First-principles data

VN (P-62m), on the lattice of TaN by DFT (PBEsol) => Drude ħω_p (rms average over x, y and z) 2.612 eV, ħω_p,ab 2.692 eV, Drude plasma energy ħω_p along the c axis 2.445 eV, direction-averaged resistivity scaling figure of merit (ρ0λ) 20.15 10⁻¹⁶ Ω m², basal-plane resistivity scaling figure of merit (ρ0λ) 18.56 10⁻¹⁶ Ω m², product of resistivity and electron mean free path along the c direction 24.33 10⁻¹⁶ Ω m² [experimental value: VN (Fm-3m): plasma energy = 8.04 eV (film, 295 K, Drude-Lorentz fit to published optical spectra), plasma energy = 6.4 eV (film, 300 nm, spectroscopic ellipsometry)]
fcc Ca (Fm-3m), +1% biaxial strain in the (111) plane by AM05 (remark: doubtful) => Drude ħω_p (rms average over x, y and z) 4.032 eV, ħω_p,ab 4.034 eV
Pt (Fm-3m) by DFT (PBE) => Drude ħω_p (rms average over x, y and z) 8.479 eV, direction-averaged resistivity scaling figure of merit (ρ0λ) 3.546 10⁻¹⁶ Ω m², Voigt-Reuss-Hill Poisson ratio ν_VRH 0.409, vL (polycrystal) 3.912 km s⁻¹, aggregate shear-wave velocity VS 1.536 km s⁻¹, θD from elastic constants 207.2 K [experimental value: plasma energy = 5.15 eV (Drude fit by eye to infrared optical constants), Poisson's ratio = 0.39 (298 K), longitudinal speed of sound = 3.96 km/s (polycrystal, 293 K), transverse speed of sound = 1730 m/s (293 K), Debye temperature = 234 K (fcc, bulk value)]
CsCl-type RuSi by r2SCAN meta-GGA => Drude ħω_p (rms average over x, y and z) 5.774 eV, direction-averaged resistivity scaling figure of merit (ρ0λ) 17.75 10⁻¹⁶ Ω m²
A7 Sb, +2% biaxial strain in the (0001) plane, other dimensions held by r2SCAN meta-GGA => Drude ħω_p (rms average over x, y and z) 2.343 eV, ħω_p,ab 2.667 eV, Drude plasma energy ħω_p along the c axis 1.497 eV, direction-averaged resistivity scaling figure of merit (ρ0λ) 85.20 10⁻¹⁶ Ω m², basal-plane resistivity scaling figure of merit (ρ0λ) 67.81 10⁻¹⁶ Ω m², product of resistivity and electron mean free path along the c direction 174.9 10⁻¹⁶ Ω m²
TiSb2 (I4/mcm) by DFT (PBEsol) => Drude ħω_p (rms average over x, y and z) 1.601 eV, ħω_p,ab 1.520 eV, Drude plasma energy ħω_p along the c axis 1.750 eV, direction-averaged resistivity scaling figure of merit (ρ0λ) 69.29 10⁻¹⁶ Ω m², basal-plane resistivity scaling figure of merit (ρ0λ) 83.14 10⁻¹⁶ Ω m², product of resistivity and electron mean free path along the c direction 51.97 10⁻¹⁶ Ω m²
BaSi4 (I4/mmm), on the lattice of BaAl4 by DFT (PBEsol) => Drude ħω_p (rms average over x, y and z) 6.671 eV, ħω_p,ab 7.694 eV, Drude plasma energy ħω_p along the c axis 3.890 eV, direction-averaged resistivity scaling figure of merit (ρ0λ) 10.96 10⁻¹⁶ Ω m², basal-plane resistivity scaling figure of merit (ρ0λ) 8.917 10⁻¹⁶ Ω m², product of resistivity and electron mean free path along the c direction 20.26 10⁻¹⁶ Ω m²
Mg₄Ba (I4/mmm) by DFT (PBEsol) => Drude ħω_p (rms average over x, y and z) 5.005 eV, ħω_p,ab 5.177 eV, Drude plasma energy ħω_p along the c axis 4.641 eV, direction-averaged resistivity scaling figure of merit (ρ0λ) 12.61 10⁻¹⁶ Ω m², basal-plane resistivity scaling figure of merit (ρ0λ) 11.59 10⁻¹⁶ Ω m², product of resistivity and electron mean free path along the c direction 15.29 10⁻¹⁶ Ω m²